GGA-PBEsol run on intermetallic Ta7NbPt4 in I4mm finished: E_form = -0.43 eV/atom
LAK run on LaCu2Zn2B (lanthanum copper zinc boride) in P4/mmm finished: volume per atom = 16.7 Å^3/atom
PET-MAD-S 1.6 (machine-learned potential) run on Li2MgCdSb2 (lithium magnesium cadmium antimonide) in P-4m2 finished: frequency of the highest optical mode at Γ in the computed cell = 322.8 1/cm
GGA-PBEsol run on CaYIr4 in F-43m, +3% biaxial strain in the (001) plane, other dimensions held finished: lowest ω_opt(Γ) (< 0 if imaginary) = 44.25 1/cm
GGA-PBEsol run on Ti4In2CO in P-3m1 finished: bulk resistivity at room temperature = 56.8 μΩ cm
GGA-PBEsol run on CdZn4O5 (cadmium zinc oxide) in R3m, (0001) biaxial strain, ε = +3% finished: strain energy = 13.54 meV/atom, ⟨σ∥⟩ (tension positive) = 5.663 GPa
r²SCAN run on intermetallic Hf2TiPt9 in P-3m1, (0001) biaxial strain, ε = -0.75% (remark: without LO-TO splitting) finished: highest-frequency Γ mode without LO–TO splitting = 199 1/cm
r²SCAN+D3(BJ)-ATM run on Sr5MgO6 in C2/m finished: E_form = -2.91 eV/atom
r²SCAN run on CuAlS2 (copper aluminum disulfide) in P6_3/mmc finished: volume per atom = 18.5 Å^3/atom [experimental value: CuAlS2 (I-42d): volume = 18.57 Å³/atom (diffraction)]
BLYP run on AuHg2GaS4 (gold mercury gallium sulfide) in I-42m finished: E_form = -0.36 eV/atom
GGA-PBEsol run on SrAl2C2 (strontium aluminum carbide) in P-3m1 finished: harmonic mean of the directional hole effective masses = 0.446 m₀, VRH shear modulus G = 105.3 GPa, E_VRH = 245.1 GPa, elastic modulus C11 = 270.1 GPa, elastic modulus C12 = 51.41 GPa
HSE run on Ba2CoAl in R3m finished: calculated energy gap = 0.00 eV
PBEsol+DMFT run on Ca3VO4 in Cmmm (remark: not the ground state) finished: largest long-lived d-shell local moment in the paramagnetic state = 2.937 μ_B, max. instantaneous d moment = 3.005 μ_B
vdW-DF2 run on ZnGa3Si4 (zinc gallium silicide) in Imm2, same cell size and shape as ZnGa3Al4 finished: N(E) within ~0.2 eV of EF = 0.377 states/eV per atom
HSE run on Hg2Ge2P3Sb in C2, on the lattice of Cd2Ge2P3Sb finished: calculated energy gap = 0.26 eV
SevenNet-0 (machine-learned potential) run on intermetallic BiCu2Sn4 in R-3m finished: E_form = 0.03 eV/atom
MACE-MPA-0 (machine-learned potential) run on intermetallic PtCu2Ga in P4/mmm (remark: without LO-TO splitting) finished: highest-frequency Γ mode without LO–TO splitting = 195 1/cm
HSE12 run on CuGeP2 in I-42d finished: lowest ω_opt(Γ) (< 0 if imaginary) = 99.06 1/cm
GGA-PBEsol run on Ba2MgO2Cl2 in C2/m finished: calculated energy gap = 3.70 eV
r²SCAN run on Cd2SnPbPBi3 in P1, on the lattice of Cd2SnPbPSb3 (remark: doubtful: the cells may differ in a second way, such as a distortion that only some of them made, so their differences needn't come from the stated change; without LO-TO splitting) finished: highest-frequency Γ mode without LO–TO splitting = 315 1/cm
MACE-MPA-0 (machine-learned potential) run on BaCaNi2Ru2Ge4 in C222 finished: aggregate shear-wave velocity VS = 2.229 km s⁻¹, Debye temperature derived from elastic moduli = 276.1 K
rVV10 run on CuAlSe2 (copper aluminum diselenide) in Pm, pressurized to 0.5 GPa finished: lattice parameter along the a axis = 3.924 Å, length of lattice vector b = 3.924 Å, length of lattice vector c = 5.613 Å, mass per unit volume = 4.775 g/cm³, average nearest-neighbor distance = 2.503 Å [experimental value: CuAlSe2 (chalcopyrite, I-42d) at ambient pressure: density = 4.7 g/cm³]
BEEF-vdW run on intermetallic Ca2Tl3Al in Cm finished: N(E) within ~0.2 eV of EF = 0.510 states/eV per atom
HSE run on Cd2Zn4S3Se3 in P3m1 finished: calculated energy gap = 1.73 eV